Computed values

monoclinic BiSbTe3 [C2/m, no. 12] by HSE06 hybrid DFT -> calculated direct band gap 0.277 eV
perovskite magnesium metagermanate, (001) surface plane, film thickness 5.0 Å by LAK (remark: doubtful: it includes the strain energy of another functional's geometry) -> specific surface energy 1.4 J/m²
monoclinic arsenic triselenide [P2_1/c, no. 14], 2D sheet, layer number N = 1 by PBE+D3(BJ) -> energy of cleavage 0.4 J/m²
monoclinic ZrTa4C5 [C2/m, no. 12], Mo(Ta) center (site 2 of 2), 1/12 substitution by DFT (PBE) -> density of states within about 0.4 eV of the Fermi energy 0.284 states/eV per atom
tetragonal Ru3Ag [P4/mmm, no. 123], (110) surface plane, film thickness 5.7 Å by DFT (PBEsol) -> work function 4.8 eV
monoclinic GeHfO4 [P2_1/m, no. 11], (010) surface plane, film thickness 7.8 Å by HSE06@PBE -> calculated direct band gap 5.754 eV
Si2N2O, (110) film, about 14 Å thick, with P for the outermost N by DFT-LDA -> calculated energy gap 1.9 eV
orthorhombic ordered Zr0.5Ti0.5N [Pmmn, no. 59] by DFT (PBEsol) -> atomic volume 11 Å3/atom
rhombohedral magnesium metasilicate [R3c, no. 161], neutral v(Mg) center, supercell size: 40 atoms by PBEsol+D3(BJ) -> net spin magnetization integrated over the cell 2 μB, largest local magnetic moment (spin contribution) 0.258 μB
trigonal SnSSe [P3m1, no. 156], 2D sheet, 2-layer by MACE-MPA-0+D3(BJ) (machine-learned potential) -> energy of cleavage 0.4 J/m²
tetragonal TaRu2Al [P4/mmm, no. 123] by PET-MAD-S 1.6 (machine-learned potential) -> G_VRH 119.5 GPa, Young's modulus (Voigt–Reuss–Hill average) 300.1 GPa, second-order elastic constant C11 391.9 GPa, second-order elastic constant C12 135.0 GPa, second-order elastic constant C13 93.91 GPa, second-order elastic constant C33 410.0 GPa
orthorhombic iron monoboride [Cmcm, no. 63] by DFT (PBEsol) -> lattice parameter along the a axis 2.839 Å, unit-cell edge length b 7.396 Å, cell parameter along the c axis 2.949 Å, mass density 7.151 g cm⁻³, nearest-neighbor distance averaged over all atoms 1.962 Å, shortest interatomic distance 1.814 Å; vs lab value: a = 2.951, b = 7.564, c = 2.953 Å (powder, X-ray diffraction, on the paper's own axes); FeB (Pnma): density 6.71 g/cm³ (X-ray density)
alpha-cristobalite germanium dioxide, (001) surface plane, film thickness 9.0 Å by HSE06@PBE -> ionization potential 9.4 eV
orthorhombic AuCuSn2 [Imm2, no. 44], (010) surface plane, film thickness 15.7 Å by DFT (PBEsol) -> work function 4.5 eV
AuCuIn4 [I422], (100) surface, 6.8 Å film by DFT (PBEsol) -> work function 4.2 eV
monoclinic NbWS4 [Cm, no. 8], 2D sheet, layer number N = 1 by rSCAN -> density of states within about 0.2 eV of the Fermi energy 0.445 states/eV per atom
trigonal tin dioxide [P3_121, no. 152], (0001) surface plane, film thickness 8.3 Å by DFT-LDA -> electron affinity (EA) 5.8 eV; vs lab value: SnO2 (P42/mnm): electron affinity 4.45 eV
FeCoO4, Cu substituting for Fe in a sheet, 1 in 6 by DFT-LDA -> lattice parameter along the a axis 2.766 Å, unit-cell edge length b 4.783 Å, thickness d from the bottommost to the topmost atom 1.894 Å, mean dopant–neighbour distance over the 6 closest atoms 1.888 Å, relative change in area per atom 0.825 %
orthorhombic ordered Si0.5Ge0.5 [Imm2, no. 44], (100) surface plane, 7.9 Å slab, dangling bonds saturated with H by HSE06@PBE -> calculated direct band gap 1.884 eV
MnP-type PdGe [Pnma], (001) surface, 6.2 Å film by DFT (PBEsol) -> specific surface energy 1.4 J/m²
CuAl2S4, neutral v(Cu) center in a sheet, supercell size: 28 atoms by PBE+D3 -> density of states within about 0.4 eV of the Fermi energy 0.224 states/eV per atom
CsCl-type iron monoaluminide, neutral v(Al) center, Fe-rich environment, 32 atoms per supercell by DFT (PBE) -> formation enthalpy 1.7 eV
monoclinic KYSO [P2/m, no. 10] by MACE-MPA-0 (machine-learned potential) (remark: doubtful: the cell and its end members may not have kept one structure) -> alloy formation enthalpy from the R-3m parent compounds KYS2 and KYO2 132.3 meV atom⁻¹
L10 NiFe, (101) surface plane, film thickness 10.3 Å by EAM (force field) -> specific surface energy 1.8 J/m²